DFT results

crystal & symmetry & theory & shear modulus μ [GPa] & E [GPa] & measured \\
\hline
Sr$_{3}$SnS$_{4}$ & Pmmm & DFT (r2SCAN) & 32 & 80 & - \\
AuBe5-type ZrNi$_{5}$ & F$\bar{4}$3m & DFT (r2SCAN) & 98 & 252 & ZrNi5 (F-43m): Young's modulus = 250.2 GPa (polycrystal, film, nanoindentation) \\
Cs$_{4}$SrSn$_{3}$Se$_{9}$ & R3 & r²SCAN+rVV10 & 11 & 28 & - \\
Li$_{5}$ScCl$_{8}$ & Cmmm & DFT (r2SCAN) & 15 & 37 & - \\
FeC$_{6}$N$_{2}$H$_{6}$S$_{2}$Cl$_{2}$ & C2/c & r²SCAN+rVV10 & 7 & 19 & - \\
Sr2P2Se6 & P21/c & DFT (r2SCAN) & 15 & 38 & - \\
LaRhTe & F$\bar{4}$3m & DFT (r2SCAN) & 33 & 89 & - \\
NaSi2O4(OH) & C2/m & DFT (r2SCAN) & 19 & 47 & - \\
CsAlS$_{2}$ & C2/c & DFT (r2SCAN) & 9 & 22 & - \\
Ca$_{2}$CdN & Cmcm & DFT (r2SCAN) & 23 & 59 & - \\
PtCrO4 & Cmmm & r²SCAN+U & 100 & 263 & - \\
CaLaCr$_{2}$O$_{6}$ & Pmn2$_{1}$ & r²SCAN+rVV10 & 97 & 250 & - \\
Cu$_{2}$AlBS$_{4}$ & I$\bar{4}$ & DFT (r2SCAN) & 50 & 129 & - \\
Sc4TiN5 & I4/mmm & DFT (r2SCAN) & 178 & 422 & - \\
InTeS & P2$_{1}$/c & r²SCAN+rVV10 & 18 & 45 & - \\
NbCo2B4 & Immm & DFT (r2SCAN) & 210 & 512 & - \\